{"compound": "Nb3Sb2Te5", "space_group": "I-43m", "method": "r2SCAN+rVV10", "ΔEf [eV per atom]": -0.49}
{"compound": "BaAgTeF", "space_group": "R-3m", "method": "r2SCAN+rVV10", "ΔEf [eV per atom]": -2.09}
{"compound": "Y3O3SeF", "space_group": "R-3m", "method": "r2SCAN+rVV10", "ΔEf [eV per atom]": -3.71}
{"compound": "Na13Nb4O17", "space_group": "P-1", "method": "r2SCAN", "ΔEf [eV per atom]": -2.35}
{"compound": "BaTiTeO6", "space_group": "P312", "method": "r2SCAN", "ΔEf [eV per atom]": -2.48}
{"compound": "Ag3F2", "space_group": "P63/mmc", "method": "r2SCAN+rVV10", "ΔEf [eV per atom]": -0.98}
{"compound": "Hf6AgHg", "space_group": "Pm-3", "method": "r2SCAN+rVV10", "ΔEf [eV per atom]": -0.02}
{"compound": "Ca2La3N4", "space_group": "C2/m", "method": "r2SCAN", "ΔEf [eV per atom]": -1.29}
{"compound": "MgRh2S4", "space_group": "Fd-3m", "method": "r2SCAN+rVV10", "ΔEf [eV per atom]": -0.89}
{"compound": "Bi4Cu8O4S7", "space_group": "P2/m", "method": "r2SCAN+rVV10", "ΔEf [eV per atom]": -0.60}
{"compound": "K3LaF6", "space_group": "P21/c", "method": "r2SCAN", "ΔEf [eV per atom]": -3.52}
{"compound": "V5O6", "space_group": "Cm", "method": "HSE06", "ΔEf [eV per atom]": -2.60}
{"compound": "BaSr3Ti4O12", "space_group": "Im-3m", "method": "HSE06", "ΔEf [eV per atom]": -3.26}
{"compound": "corundum-type Mg4Nb2O9", "experiment": "formation enthalpy -4424 kJ/mol (powder, DSC heat of reaction of MgO with Nb2O5)", "method": "r2SCAN", "ΔEf [eV per atom]": -3.02}
{"compound": "Y3Cu5", "space_group": "Cmcm", "method": "LDA", "ΔEf [eV per atom]": -0.23}
{"compound": "MoIr2Pt6", "space_group": "P-31m", "method": "r2SCAN", "ΔEf [eV per atom]": -0.12}
{"compound": "Mg4TiN4", "space_group": "P-1", "method": "r2SCANh", "ΔEf [eV per atom]": -1.19}
{"compound": "CsGdF4", "space_group": "Pnma", "method": "r2SCAN", "ΔEf [eV per atom]": -3.92}
{"compound": "Ti7V2Sn2C6N2", "space_group": "P-3m1", "method": "r2SCAN", "ΔEf [eV per atom]": -0.94}
{"compound": "TiTaAuB", "space_group": "Cmcm", "method": "PBEsol", "ΔEf [eV per atom]": -0.64}
{"compound": "Ga2GeS", "space_group": "I-42d", "method": "r2SCAN+rVV10", "ΔEf [eV per atom]": -0.37}
{"compound": "SmHfTaO6", "space_group": "P212121", "method": "HSE06", "ΔEf [eV per atom]": -3.44}
{"compound": "melilite-type Sr2ZnSi2O7", "method": "r2SCAN", "ΔEf [eV per atom]": -3.02}
{"compound": "VRh4Zn5", "space_group": "Cmmm", "method": "r2SCAN", "ΔEf [eV per atom]": -0.45}
{"compound": "LuGaO3", "space_group": "P63cm", "method": "r2SCAN", "ΔEf [eV per atom]": -2.99}
{"compound": "SrAs2O4", "space_group": "P21/c", "method": "HSE06", "ΔEf [eV per atom]": -1.71}
{"compound": "ZrCuSiAs-type LaZnAsO", "method": "r2SCAN", "ΔEf [eV per atom]": -2.09}
{"compound": "Zr3Ga2N2", "space_group": "R-3m", "method": "r2SCAN", "ΔEf [eV per atom]": -1.17}
{"compound": "Zn15Ni13Al2O30(OH)2", "space_group": "Cm", "method": "r2SCAN+U", "ΔEf [eV per atom]": -1.53}
{"compound": "V5Pt46Au12", "space_group": "C2/m", "method": "LDA", "ΔEf [eV per atom]": -0.17}
{"compound": "Na15Mg4Al7Sn4O30", "space_group": "C2", "method": "r2SCAN", "ΔEf [eV per atom]": -2.44}
{"compound": "Sc2GaAlO6", "space_group": "P21/c", "method": "HSE06+D3", "ΔEf [eV per atom]": -3.20}